crystal; space group; case; method; result; lab value
HgZnSSe; R3m; -; HSE; calculated direct band gap 1.210 eV; -
BaAg2SnS4; I222; -; r²SCAN; calculated direct band gap 1.301 eV; -
CuCN; R3m; on the lattice of AgCN; GW (G₀W₀@r2SCAN); calculated direct band gap 4.881 eV; -
Sr3GeO4; Amm2; -; N12-SX; calculated direct band gap 3.125 eV; -
InGa4PSb4; I-4; on the lattice of InAl4PSb4; r²SCAN; calculated direct band gap 0.447 eV; -
LaAuSO2; P21; under biaxial strain of -2.4% in the (001) plane; r²SCAN; calculated direct band gap 1.682 eV; -
altaite (lead telluride); -; uniaxial strain ε = +1.5% along [110]; DSH; calculated direct band gap 0.985 eV; unstrained PbTe (rocksalt, Fm-3m): smallest direct gap = 0.32 eV (300 K)
HfSn4S10; C2/m; -; HSE; calculated direct band gap 2.083 eV; -
Sc2CF2; R-3m; under biaxial strain of +1.5% in the (0001) plane; HISS; calculated direct band gap 2.915 eV; -
scheelite-type strontium molybdate; -; -; r²SCAN; calculated direct band gap 4.163 eV; -
SnSiO4; Cmmm; -1.5% biaxial strain in the (001) plane; DD-r2SCANH; calculated direct band gap 5.680 eV; -
BeZn4S4Te; R3m; -3.6% uniaxial strain along [11-20], other dimensions held; HISS; "calculated direct band gap 1.374 eV; energy relative to the unstrained structure 10.73 meV/atom; σ_uniaxial (tensile > 0) -4.893 GPa"; -
CdZn4Se5; R3m; -; LDA; calculated direct band gap 0.752 eV; Cd0.2Zn0.8Se (alloy, zincblende, F-43m): band gap = 2.37 eV (film, 300 K, spectroscopic ellipsometry)
Na2InGaH4; Amm2; +1.6% uniaxial strain along [001]; GW (G₀W₀@r2SCAN); calculated direct band gap 1.970 eV; -
fergusonite LuNbO4; C2/c; -; HSE; calculated direct band gap 5.321 eV; -
CdIn4P4Se; R3m; -; M08-HX; calculated direct band gap 3.387 eV; -
K2YBiS4; P2/m; +2.25% uniaxial strain along [100], other dimensions held; AM05; calculated direct band gap 2.265 eV; -
YSO; Cmce; -; HSE; "calculated direct band gap 3.109 eV; directionally averaged hole effective mass (harmonic mean) 0.565 m_0; G_Hill 53.95 GPa; aggregate Young's modulus Y (VRH) 138.9 GPa; Voigt-Reuss-Hill Poisson ratio ν_VRH 0.287; polycrystalline longitudinal sound velocity 6.267 km s⁻¹"; -
zinc titanium nitride; I-42d; at the lattice parameters of ZnHfN2; DD-r2SCANH; calculated direct band gap 3.657 eV; -
RbTlCuAuI4; C2; +0.5% uniaxial strain along [100]; HSE; "calculated direct band gap 3.750 eV; energy relative to the unstrained structure 0.049 meV/atom; σ_uniaxial (tensile > 0) 0.051 GPa"; -
ordered GaP0.25As0.75; Pm; at the lattice parameters of Al4PAs3; PBEsol+D3; calculated direct band gap 0.724 eV; GaP0.25As0.75 (alloy, F-43m): band gap = 1.72 eV (film, photoluminescence)
strontium indate; P21/m; -; HSE; calculated direct band gap 3.708 eV; SrIn2O4 (tunnel structure, Pnma): band gap = 3.6 eV
Mg2HgZn5Se8; P3m1; uniaxial strain ε = +1.5% along [11-20]; HSE; "calculated direct band gap 1.478 eV; energy relative to the unstrained structure 1.086 meV/atom; σ_uniaxial (tensile > 0) 0.937 GPa"; -
CdZn2S2Se; C222; under biaxial strain of +0.5% in the (001) plane; HISS; "calculated direct band gap 2.387 eV; energy relative to the unstrained structure 0.386 meV/atom; average in-plane stress (σ_xx + σ_yy)/2 (tensile > 0) 0.611 GPa"; -